AlAs (aluminum arsenide) was studied in DFT (r2SCAN), where its calculated E_g (direct) equals 2.617 eV. In experiments on it, the smallest direct gap is 3.03 eV (zincblende, 300 K, excitonic gap, high impurity content, photoluminescence).
Within HSEsol, ordered Ge0.75Si0.25 (P-4m2) is found to have a calculated E_g (direct) of 1.161 eV.
rock-salt SrTe (Fm-3m) was studied in DFT (LDA), where its calculated E_g (direct) equals 2.243 eV. Experimentally, SrTe (Fm-3m) has a smallest direct gap of 3.6 eV (optical spectroscopy).
Within HSE06@PBE, AlH3 (R-3c) (at 4.5 GPa) is found to have a calculated E_g (direct) of 4.294 eV. Experiment gives AlH3 (R-3c) at ambient pressure an optical gap of 3.72 eV (powder, UV-vis diffuse reflectance absorption edge).
half-Heusler ScAuSn (F-43m) was studied in DFT (r2SCAN), where its calculated E_g (direct) equals 1.429 eV.
Within GW (G0W0 from PBE), ordered AlAs0.5Sb0.5 (P-4m2) ((001)-plane biaxial strain: +0.75%) is found to have a calculated E_g (direct) of 1.304 eV.
CdS (cadmium sulfide) (P63/mmc) was studied in PBE0@PBE, where its calculated E_g (direct) equals 2.327 eV. Measurements on CdS (P63mc) find a band gap of 2.5 eV.
Within DFT-PBE, hexagonal lithium peroxide ((11-20)-plane biaxial strain: +3%) is found to have a calculated E_g (direct) of 2.096 eV. In experiments on unstrained LiO (P63/mmc), the optical gap is 3.0 eV (powder, 295 K, UV/Vis diffuse reflectance).
BeZnS2 (P3m1) ((0001)-plane biaxial strain: +1.5%) was studied in HSE06@PBE, where its calculated E_g (direct) equals 4.487 eV.
B1 scandium nitride was studied in DFT (r2SCAN), where its calculated E_g (direct) equals 1.290 eV. Experimentally, it has a smallest direct gap of 2.1 eV (rock-salt).
Within GW (G0W0 from LDA), rock-salt magnesium selenide (Fm-3m) (under 1.5 GPa) is found to have a calculated E_g (direct) of 3.757 eV. In experiments on MgSe (zinc blende, F-43m) at ambient pressure, the band gap is 4.05 eV (300 K).
InAlPAs (P3m1) (biaxially strained by +1.5% in the (0001) plane, cell otherwise fixed) was studied in r²SCAN+rVV10, where its calculated E_g (direct) equals 1.565 eV.
ordered Sc0.5Al0.5N (P3m1) was studied in GW (G0W0 from PBE), where its calculated E_g (direct) equals 4.539 eV.
ordered ZnSe0.5Te0.5 (P-4m2) was studied in hybrid DFT (HSE06), where its calculated E_g (direct) equals 1.671 eV. In experiments on ZnSe0.5Te0.5 (alloy, F-43m), the band gap is 2.3 eV.
ScGaAlN3 (P3m1) (using the ScInAlN3 cell parameters) was studied in HSEsol, where its calculated E_g (direct) equals 3.155 eV.
Within HSE06@PBE, vacancy-ordered double perovskite cesium hexachlorostannate (Fm-3m) is found to have a calculated E_g (direct) of 4.029 eV. When Cs2SnCl6 (Fm-3m) is measured, the band gap is 3.9 eV (vacancy-ordered double perovskite).